Calculated properties

| Formula | Space group | System | Functional | Remark | Volume [Å³/atom] | experiment |
|---|---|---|---|---|---|---|
| NiVP2 | P63/mmc | - | r2SCAN | - | 13 | - |
| tetragonal TiRu₅Al₄ | P4/mmm, tetragonal | - | revTPSS | - | 13 | - |
| monoclinic MgCd₅S₆ | Cm, monoclinic | - | r2SCAN | - | 25 | - |
| monoclinic Pt₃TeS₅ | Cm, monoclinic | +1.5% uniaxial strain along [010] | rVV10 | - | 21 | - |
| hexagonal CoCu₂ | P6̄2m, hexagonal | - | PBEsol | - | 11 | - |
| pyrite-type SnO₂ | - | - | rigid-ion Morse (force field) | - | 11 | SnO2 (P42/mnm): volume 11.97 Å³/atom (diffraction) |
| hexagonal La₂CuSi₃ | P6̄m2, hexagonal | - | PET-OMat-S (machine-learned potential) | - | 21 | - |
| Y4SiGe3 | Cm | - | GAM | - | 22 | - |
| tetragonal Hf₃ScTi₄Sb₄ | I4mm, tetragonal | - | HSE06 | - | 20 | - |
| monoclinic Cs₂Na₃LiAs₂ | Pm, monoclinic | - | SG4 | - | 32 | - |
| rhombohedral InGa₃BP₅ | R3m, rhombohedral | - | PBEsol | - | 19 | - |
| 9R-BaRuO₃ | - | -3.6% uniaxial strain along [11-20] | optB88-vdW | - | 14 | unstrained BaRuO3 (R-3m): volume 13.78 Å³/atom (diffraction) |
| orthorhombic TaWNi | Ima2, orthorhombic | - | EAM (force field) | - | 15 | - |
| chalcopyrite CuGaTe₂ | I4̄2d, tetragonal | - | r2SCAN | - | 27 | - |
| monoclinic WNb₄ | C2/m, monoclinic | - | vdW-DF2 | - | 19 | - |
| orthorhombic MnGa₄ | Pnnm, orthorhombic | - | HSE06 | not the ground state; doubtful | 19 | - |
| hexagonal PtZnAg₂ | P6̄m2, hexagonal | - | SevenNet-0 (machine-learned potential) | - | 16 | - |
| Cr3Si-type Nb₃Rh | - | - | r²SCAN+SOC | - | 17 | volume 16.73 Å³/atom (diffraction) |
| hexagonal Ti₂TaAlC₂ | P6₃mc, hexagonal | - | r²SCAN+SOC | - | 13 | - |
| cubic Mn₂RuSn | F4̄3m, cubic | - | HSE06 | - | 16 | - |
| Pt4Cd | R-3m | - | r2SCAN | - | 16 | - |
| Pd5Zn | C2/m | - | r²SCAN+D3(BJ)-ATM+SOC | - | 15 | - |
| LuCd2 | P6/mmm | - | r2SCAN | - | 23 | - |
| HgZn3STe3 | P3m1 | - | GAM | - | 31 | - |
| orthorhombic SiO₂ | Ibam, orthorhombic | - | HISS | - | 13 | SiO2 (P3121): volume 12.58 Å³/atom (diffraction) |
| CsGeSb | P3m1 | - | SCAN | - | 36 | - |
| hexagonal CdCu₆In | P6̄m2, hexagonal | - | r²SCAN+D3(BJ) | - | 13 | - |
| scheelite-type YVO₄ | I4₁/a, tetragonal | - | LDA | - | 11 | YVO4 (I41/amd): volume 13.28 Å³/atom (diffraction) |
| Zr2V3Mn | R-3m | - | MS0 | - | 16 | - |
| orthorhombic NiCo₃ | Pmmm, orthorhombic | - | r2SCAN | - | 11 | - |
| TlPbTeBr | R3m | - | PBEsol | - | 35 | - |
| BaAs2P | C2/m | - | PET-OMAD-S (machine-learned potential) | - | 26 | - |